[LDA] Pb5STe4 in C2/m: calculated widest gap near the Fermi level = 0.571 eV, calculated gap between filled and empty levels = 0.571 eV
[r²SCAN+SOC] Au6Ba2Ge3 in P-62m, hexagonal, (10-10) slab, 6.8 Å thick: density of states within about 0.2 eV of the Fermi level = 0.657 states/eV per atom
[optPBE-vdW] CmCl3 in P63/m, hexagonal, (0001) slab, 4.1 Å thick: electron affinity = 4.72 eV
[PBEsol] Sc3BC3, (110) film, about 12 Å thick (on the ordered crystal's own axes), with Hf for the outermost Sc: work function = 3.73 eV
[r²SCAN+D3(BJ)] SnHf2Se6 in C2/m, monoclinic, 2D slab, 1L: electron affinity = 5.37 eV
[HSE06+D3(BJ)] 4H(a)-tantalum diselenide, Sb_Ta defect (site 1 of 3), substituted fraction x = 1/12: density of states within about 0.4 eV of the Fermi level = 0.508 states/eV per atom
[MS-B86bl] IrCoNiAl3 in P3m1: density of states within about 0.4 eV of the Fermi level = 0.291 states/eV per atom, spin polarisation near the Fermi level = 32.38 %, largest spin moment on one atom = 1.049 μB
[PBEsol] RuOsNa2F12 in C2, monoclinic: mean distance from Ru to its 6 nearest neighbours = 1.864 Å, mean distance from Os to its 6 nearest neighbours = 1.883 Å
[r²SCAN] Ag3NbSe2Te2 in Cmm2, neutral Nb interstitial, 32-atom cell, from the pure elements: formation energy = 1.13 eV
[PBEsol] Ba2Cu2CoO2S2 in I4/mmm: lattice constant a = 3.851 Å, lattice constant c = 19.80 Å, density = 6.298 g/cm³, mean distance to the nearest neighbour = 2.294 Å, mean distance from S to its 4 nearest neighbours = 2.360 Å; vs experiment: a = 4.064, c = 18.887 Å (298 K, time-of-flight neutron powder diffraction)
[vdW-DF3-opt1] Pb3ZnCa5 in P63/mcm, hexagonal, (11-20) slab, 9.4 Å thick: calculated band gap = 0.00 eV
[r²SCAN+rVV10+SOC] SnInCu in R-3m, rhombohedral: density of states within about 0.4 eV of the Fermi level = 0.352 states/eV per atom
[HSE06] Ni2CoMo in I4/mmm, tetragonal, (100) slab, 7.0 Å thick (remark: doubtful: it includes the strain energy of another functional's geometry): surface energy = 2.84 J/m²
[HSE06] NiMoTi2 in P4/mmm, tetragonal, (110) slab, 6.6 Å thick: work function = 4.29 eV
[mBEEF] CuZr2Hf in P4/mmm, tetragonal: calculated band gap = 0.00 eV
[TM] Pt2Mo5Nb in P-4m2, tetragonal, Zn_Pt defect, substituted fraction x = 1/8 (remark: doubtful: it includes the strain energy of another functional's geometry): substitution energy = 0.49 eV